Mg2ZrBr6 (P3m1) was studied in HSE06, where its calculated least direct gap equals 1.75 eV.
Within constrained RPA (on PBEsol's bands without spin), monoclinic CuCd(OH)₄ (P2₁, No. 4) is found to have a repulsion U in the frontier d bands by constrained RPA of 2.9 eV, a ratio U/W of the frontier d bands by constrained RPA of 4.56 and a ratio of the cost of moving an electron between two ions to its orbitals' spread by hopping of 5.43.
Within r2SCAN, orthorhombic thallium manganese selenide (Tl₂Mn₅Se₆) (F222, No. 22) is found to have a formation energy of -0.81 eV/atom.
Within rev-vdW-DF2, GeF4 (I-43m) is found to have a volume of 16.6 Å³/atom. In experiments on GeF4 (I-43m), the volume is 16.50 Å³/atom (diffraction).